Computed values

## wolframite InTaO₄, under uniaxial strain of -3% in the [100] direction, other dimensions fixed
PBEsol results
static relative permittivity: 17.1

## LaYIn₂O₆ (P4/mmm)
WC results
calculated smallest direct gap: 2.174 eV

## NiAs-type NbS, uniaxial strain ε = -0.75% along [112̄0]
PBEsol results
N(E) within ~0.2 eV of EF: 0.660 states/eV per atom
Fermi-surface average of vF: 5.220 10⁵ m/s
strain energy: 0.380 meV per atom
σ (uniaxial, tension positive): -1.195 GPa

## Al₂B₄NAs₅ (Cm)
HSE06 results
calculated smallest direct gap: 0.828 eV

## MgIn2O4 (Cmce)
LAK results
electron band mass: 0.24 m₀

## NaScTe2 (R-3m)
HSE06 results
calculated Eg: 1.44 eV
experimental value: band gap = 1.2 eV (powder, optical absorption)

## ordered Ta₀.₅Nb₀.₅N (Pmma)
TM results
average volume per atom: 10.6 A^3/atom

## Sr₄RhAg₃ (R3̄m), with the lattice vectors of Ca₄RhAg₃
PET-MAD-S 1.6 (machine-learned potential) results
modulus of rigidity (Hill average): 23.56 GPa
polycrystalline Young's modulus (Hill): 63.55 GPa
elastic stiffness coefficient c11: 104.5 GPa
elastic stiffness coefficient c12: 55.74 GPa
elastic stiffness coefficient c13: 49.55 GPa
elastic stiffness coefficient c33: 111.5 GPa

## Ru₉Co (P6̄m2)
N12 results
magnetization M: 0.12 μ_B/atom

## BAl₄P₄As (R3m)
r2SCAN results
electron band mass: 0.20 m₀

## BClBrI (P2₁/m), (010)-plane biaxial strain: -1%
rev-vdW-DF2 results
average volume per atom: 31.4 A^3/atom

## Sc₃Cu₄Si₄ (Immm)
GAM results
N(E) within ~0.4 eV of EF: 0.259 states/eV per atom

## BeHg₃S₄ (R3m)
PBEsol results
average volume per atom: 22.5 A^3/atom

## K₇In₅Sb₄O₁₆ (P2)
PBEsol results
average nearest-neighbor distance at the 2-coordinate In site: 2.259 Å

## PdIn (Cmcm)
PET-MAD-S 1.6 (machine-learned potential) results
modulus of rigidity (Hill average): 19.88 GPa
polycrystalline Young's modulus (Hill): 56.08 GPa
ν_VRH: 0.410
polycrystalline P-wave velocity: 3.788 km/s
vt (polycrystal): 1.477 km/s
ΘD (elastic): 183.2 K

## PdAu3Sn6 (P3m1), -0.8% biaxial strain in the (0001) plane
PBEsol results
remark: doubtful: the average over energy may be far from the value at the Fermi level itself, and can even change the other way
N(E) within ~0.2 eV of EF: 0.418 states/eV per atom

## NaYSn₂O₆ (P4/mmm)
PBEsol results
calculated smallest direct gap: 2.351 eV

## As2S3 (P-1)
r2SCAN+D3(BJ) results
remark: doubtful
electron band mass: 0.89 m₀

## Cd₂HgZn₂Te₅ (R3m), 20% unlike-species pairs, R3m ordering
r2SCAN results
lattice parameter along the a axis: 4.512 Å
c-axis length: 55.47 Å
calculated density: 6.082 g/cc
average distance from each atom to its closest neighbor: 2.735 Å

## C28H26N4S4 (P-1)
PBEsol+D3(BJ) results
calculated smallest direct gap: 0.840 eV

## C₅H₄N₂O₂ (P2₁/m)
HSE06+D3 results
electron band mass: 2.73 m₀

## Li₃AuTe₂ (I4₁32)
HSE06 results
calculated Eg: 2.33 eV

## Ba₃Ag₃AuIn₂ (Cm), (100)-plane biaxial strain: +1%
HSE06 results
N(E) within ~0.2 eV of EF: 0.504 states/eV per atom

## HfS₃ (P2₁/m), uniaxial strain ε = -0.5% along [010]
PBEsol results
calculated Eg: 0.89 eV
experimental value: unstrained HfS3 (ZrSe3 type, P21/m): optical gap = 1.95 eV (diffuse reflectance spectroscopy)

## CaScSn6 (P4/mmm)
PET-OMat-S (machine-learned potential) results
ΔEf: -0.34 eV atom⁻¹

## CoRu₂Pd (P4/mmm)
PBEsol results
N(E) within ~0.2 eV of EF: 1.358 states/eV per atom
Fermi-surface average of vF: 3.349 10⁵ m/s
spin polarization near the Fermi level: -1.40 %
modulus of rigidity (Hill average): 141.7 GPa
polycrystalline Young's modulus (Hill): 364.3 GPa
elastic stiffness coefficient c11: 479.6 GPa

## CoNi2Cu2Al5 (P4mm)
r2SCAN results
lattice parameter along the a axis: 2.914 Å
c-axis length: 14.30 Å
calculated density: 5.998 g/cc
average distance from each atom to its closest neighbor: 2.489 Å

## C₂H₈MnN₂O₄Te₂ (P2₁/c), under 8 GPa
r2SCAN+rVV10 results
calculated Eg: 1.69 eV

## TiIr₂ (Cmmm)
PET-MAD-S 1.6 (machine-learned potential) results
modulus of rigidity (Hill average): 147.0 GPa
polycrystalline Young's modulus (Hill): 368.3 GPa
ν_VRH: 0.253
polycrystalline P-wave velocity: 5.197 km/s
vt (polycrystal): 2.989 km/s
ΘD (elastic): 404.9 K

## Li₂ReI₆ (P3̄1m)
rVV10 results
remark: not the ground state
ΔEf: -0.86 eV atom⁻¹

## Ba₂IrScO₆ (Fm3̄m)
PBEsol results
calculated density: 7.593 g/cc
average distance from each atom to its closest neighbor: 2.157 Å
lattice parameter along the a axis: 8.101 Å
average nearest-neighbor distance at the 6-coordinate Sc site: 2.085 Å
experimental value: a = 8.135 Å (4 K, neutron powder diffraction)

## Ba₂TiO₃H (Immm)
SevenNet-l3i5 (machine-learned potential) results
modulus of rigidity (Hill average): 39.58 GPa
polycrystalline Young's modulus (Hill): 102.6 GPa
highest phonon frequency at q = 0 for the cell used in the calculation: 1123 1/cm
ν_VRH: 0.297
polycrystalline P-wave velocity: 4.969 km/s
vt (polycrystal): 2.671 km/s